First-principles data

crystal; symmetry; system; method; remark; result; experiment
NbMoN2; P-3m1; -; revTPSS; -; electronic DOS in a window of about ±0.2 eV centered on the Fermi energy 0.401 states/eV per atom; -
MnZn3; Pm-3m; lattice fixed to that of MnNi3; GGA-PBEsol; -; net magnetic moment μ 0.3 μB per atom; -
Al5GaN4As2; P31m; -; BLYP; -; E_form -0.9 eV/atom; -
wurtzite CdS; -; uniaxially strained by +1% along [11-20]; Stillinger-Weber (force field); -; volume per atom 25 A^3/atom; unstrained CdS (P63mc): volume = 25.12 Å³/atom (diffraction)
CoNi3Si8; Pm-3m; under +6.75% shear between [001] and [110]; GFN1-xTB (tight binding); -; "energy relative to the unstrained structure 7.351 meV per atom; shear stress component 2.428 GPa"; -
ScAlO3; C2/c; -; MACE-MPA-0 (machine-learned potential); -; volume per atom 10 A^3/atom; ScAlO3 (Pnma): volume = 9.30 Å³/atom (diffraction)
Fe12Co9Ga2B6; Fm-3m; -; GGA-PBE; -; volume per atom 10 A^3/atom; -
Hf2SnO6; P-3m1; -; GW (G0W0@PBE); -; computed band gap 3.9 eV; -
S; Pm-3m; -; GGA-PBEsol; -; electronic DOS in a window of about ±0.2 eV centered on the Fermi energy 0.439 states/eV per atom; -
PbFe2TiO6; R3; -; HSE03; -; computed band gap 2.3 eV; -
beta-CuCl; -; -; RPBE; -; computed direct gap E_g,dir 0.574 eV; CuCl (γ, F-43m): band gap = 3.39 eV
Mo2AlC MAX phase; -; under 3 GPa pressure; RPBE; -; electronic DOS in a window of about ±0.2 eV centered on the Fermi energy 0.492 states/eV per atom; -
HfZrSnSe6; P3m1; -; PET-OMat-S+D3(BJ) (machine-learned potential); without LO-TO splitting; highest-frequency Γ mode without LO–TO splitting 262 1/cm; -
chalcopyrite BeSiN2; -; uniaxially strained by -1.6% along [001]; HSE06@PBE; -; computed direct gap E_g,dir 4.699 eV; -
MgIr2O4; Fd-3m; ε_biax = +3% in the (001) plane; PET-OMAD-S (machine-learned potential); -; volume per atom 12 A^3/atom; -
TmLi2In; Fm-3m; lattice fixed to that of TmAu2In; PW91; -; "electronic DOS in a window of about ±0.2 eV centered on the Fermi energy 2.324 states/eV per atom; average v_F 0.980 10⁵ m/s; spin polarization near the Fermi level -83.09 %; maximum local spin moment 1.362 μB"; -
PbHg2ZnTe4; P1; -; MACE-MPA-0 (machine-learned potential); -; "Γ-point frequency of the computational cell's topmost phonon branch 166.6 1/cm; relative energy E_rel (reference: Pmm2 ordering) 2.810 meV per atom"; -
Fe4Co; Fmmm; uniaxially strained by +2% along [010]; MEAM (force field); -; volume per atom 12 A^3/atom; -
beta-InSe; -; -; HSE06@PBE; -; computed band gap 1.0 eV; band gap = 1.27 eV (300 K, optical absorption)
SrAuBi; P63/mmc; -; GGA-PBE; -; minimum optical phonon frequency ω_min at the Γ point (imaginary modes negative) -27.20 1/cm; -
cubic BaTiO3; Pm-3m; -; revPBE; -; volume per atom 13 A^3/atom; volume = 12.87 Å³/atom (diffraction)
ordered Sc0.75In0.25N; Cmmm; ε_biax = +1.2% in the (001) plane; GGA-PBE; -; computed direct gap E_g,dir 0.739 eV; -
Ru3NiSi8; R-3m; -; PET-OMat-S (machine-learned potential); -; minimum optical phonon frequency ω_min at the Γ point (imaginary modes negative) 59.61 1/cm; -
Zr3Ge3N8; R3; ε_biax = +2.4% in the (0001) plane; SevenNet-l3i5 (machine-learned potential); doubtful: it relaxed to a cell whose proportions differ from the given one's by over 8%; "energy relative to the unstrained structure 9.822 meV per atom; average of the two in-plane principal stresses (tension taken as positive) 4.549 GPa"; -